Calculated properties

formula & symmetry & case & functional & remark & result & experimental value \\
\hline
monoclinic C7H4Cl2O & P2_1 & at 4 GPa & DSH & - & computed minimum direct band gap 4.779 eV & - \\
tetragonal Mn4FePtNi4 & P4/m & - & PET-OMat-S (machine-learned potential) & without LO-TO splitting & top zone-centre optical mode 268 cm-1 & - \\
orthorhombic Cs3NaPd2H4 & Amm2 & - & PBEsol & - & cell volume per atom 24 Å^3/atom & - \\
rock-salt indium(II) telluride & - & -2.4% uniaxial strain along [111] & r²SCAN & - & computed Eg 0.0 eV & unstrained InTe (tetragonal TlSe-type, I4/mcm): band gap = 0.4 eV (77 K, scanning tunnelling spectroscopy) \\
orthorhombic Ti3Rh2Cu2Al & Pmm2 & +1.6% biaxial strain in the (001) plane & r²SCAN & - & a-axis length 4.412 Å; b-axis lattice constant 4.482 Å; length of lattice vector c 5.951 Å; ρ 7.105 g/cc; average nearest-neighbor distance 2.507 Å; shortest bond length from Ti to its first coordination sphere 2.471 Å & - \\
rhombohedral GeBr3 & R-3 & - & HSE06+D3 & - & ρ 3.347 g/cc; average nearest-neighbor distance 2.286 Å; a-axis length 6.888 Å; length of lattice vector c 22.63 Å; mean bond length between the Ge site and its 4 nearest neighbours 2.327 Å & - \\
Ti6CoPd & Pm-3 & - & MACE-MPA-0 (machine-learned potential) & - & polycrystalline longitudinal elastic wave velocity vl 5.503 km/s; transverse acoustic velocity vT in polycrystalline form 2.497 km/s; Debye temperature from elastic wave velocities 337.1 K & - \\
Ga5P3As2 & C2 & -1% biaxial strain in the (010) plane & LDA & - & harmonic average of the effective mass of holes over crystal directions 0.158 m_0 & - \\